## V6AlGe [Pm-3]
HSE results
remark: doubtful
net magnetic moment: 0.33 μB/atom

## ScAuAg$_{2}$ [I4/mmm, #139]
GGA-PBEsol results
elastic Debye temperature: 263.1 K

## Na$_{2}$MgHgF$_{6}$ [R3, #146]
rev-vdW-DF2 results
calculated smallest direct gap: 2.922 eV

## SrNiSeO$_{6}$ [P312, #149]
LDA results
hole mass (harmonic mean over directions): 2.695 m_e
shear modulus (Hill average): 61.15 GPa
Young's modulus (Hill average): 158.5 GPa
elastic constant C11: 266.1 GPa
elastic constant C12: 111.7 GPa

## Ba2AgP [R-3m]
LDA results
bulk modulus: 29 GPa

## Hf4GaSi [I422]
LDA (VWN) results
density of states within about 0.4 eV of the Fermi level: 0.827 states/eV per atom

## LiRuSb$_{2}$O$_{6}$ [R3, #146]
SevenNet-l3i5 (machine-learned potential) results
remark: doubtful: it relaxed to a cell whose proportions differ from the given one's by over 8%
bulk modulus: 71 GPa

## CuAl$_{2}$ [Cmmm, #65]
GGA-PBEsol results
calculated band gap: 0.00 eV
expt.: CuAl2 (CuAl2 type, I4/mcm): band gap 0 eV (a metal, no gap)

## BaCd$_{2}$Sb [P4mm, #99]
GGA-PBEsol results
elastic constant C13: 23.76 GPa
elastic constant C33: 42.60 GPa
elastic constant C44: 8.51 GPa
Drude plasma energy (mean over directions): 3.276 eV
Drude plasma energy (in the basal plane): 3.327 eV
Drude plasma energy (along c): 3.173 eV

## HfZr2Se6 [P-31m]
HSE results
calculated band gap: 1.02 eV

## Fe5SiAs [P4/mmm], -3% biaxial strain in the (001) plane, other dimensions held
LDA results
density of states within about 0.2 eV of the Fermi level: 1.434 states/eV per atom
spin polarisation near the Fermi level: -31.59 %
largest spin moment on one atom: 1.724 μB

## CoAl$_{3}$ [Cmcm, #63]
r²SCAN results
density of states within about 0.2 eV of the Fermi level: 0.425 states/eV per atom
shear modulus (Hill average): 68.78 GPa
Young's modulus (Hill average): 176.5 GPa
Poisson's ratio (Hill average): 0.283
longitudinal speed of sound in a polycrystal: 7.240 km/s
transverse speed of sound in a polycrystal: 3.982 km/s

## ZnSc$_{2}$Hf [P4/mmm, #123]
HSE results
formation energy: -0.18 eV/atom

## MgNiO$_{2}$ [I4$_{1}$/amd, #141], +1% equibiaxial strain in (001)
PBEsol+DMFT results
remark: not the ground state
calculated band gap: 4.79 eV

## Ni3Sn [P63/mmc]
HSE results
volume: 12.5 Å³/atom
expt.: volume 12.89 Å³/atom (diffraction)

## Y$_{6}$O [P$\bar{3}$1m, #162]
r²SCAN results
volume: 27.9 Å³/atom

## CuInSb [P4/nmm, #129]
MACE-MPA-0 (machine-learned potential) results
lowest optical phonon at the zone centre (negative if imaginary): 45.80 cm⁻¹

## ordered VGe$_{0.5}$Si$_{1.5}$ [Amm2, #38], keeping the W$_{2}$GeSi$_{3}$ lattice
HSE results
density of states within about 0.2 eV of the Fermi level: 0.353 states/eV per atom

## LiGeSb [P6$_{3}$mc, #186]
GGA-PBEsol results
volume: 23.0 Å³/atom

## Mg$_{2}$LaZnP$_{3}$ [P6$_{3}$/mmc, #194]
HSE results
formation energy: -0.97 eV/atom

## RuPt$_{2}$NiAl$_{4}$ [Cmmm, #65]
PET-OMat-S (machine-learned potential) results
bulk modulus: 182 GPa

## Ba2Zn3Sn [Pmm2]
HSE results
remark: doubtful: it includes the strain energy of another functional's geometry
formation energy: -0.34 eV/atom

## Pd2Si [I4/mmm]
r²SCAN results
lattice constant a: 4.044 Å
lattice constant c: 5.615 Å
density: 8.713 g/cm³
mean distance to the nearest neighbour: 2.462 Å
mean distance from Pd to its 10 nearest neighbours: 2.690 Å
expt.: Pd2Si (hexagonal, large cell, P-62m): density 9.46 g/cm³

## SrMg$_{2}$F$_{6}$ [P$\bar{3}$1m, #162]
vdW-DF3-opt2 results
bulk modulus: 70 GPa

## LaRu$_{2}$SiAs [I4mm, #107]
rev-vdW-DF2 results
density of states within about 0.2 eV of the Fermi level: 0.437 states/eV per atom

## Co2Ge2STe3 [R3m]
GGA-PBEsol results
volume: 20.6 Å³/atom

## MgZn$_{3}$Y$_{2}$Si$_{4}$ [Fmmm, #69]
GGA-PBEsol results
bulk modulus: 89 GPa

## ZrTa$_{2}$Ge$_{2}$Si$_{4}$ [C222, #21]
GGA-PBEsol results
remark: without LO-TO splitting
highest zone-center phonon frequency: 392 cm-1

## In$_{3}$AlPSb$_{3}$ [Amm2, #38]
HSE results
formation energy: -0.25 eV/atom

## CsPdBr$_{3}$ [C2/m, #12]
SevenNet-0 (machine-learned potential) results
remark: doubtful: it relaxed to a cell whose proportions differ from the given one's by over 8%; without LO-TO splitting
highest zone-center phonon frequency: 235 cm-1

## Ag2ZnI4 [P-42m]
optB88-vdW results
hole mass (harmonic mean over directions): 0.561 m_e
shear modulus (Hill average): 4.95 GPa
Young's modulus (Hill average): 13.54 GPa
elastic constant C11: 22.06 GPa
elastic constant C12: 11.40 GPa

## MgZnC4N4S4 [I-4]
GGA-PBEsol results
remark: without LO-TO splitting
highest zone-center phonon frequency: 2169 cm-1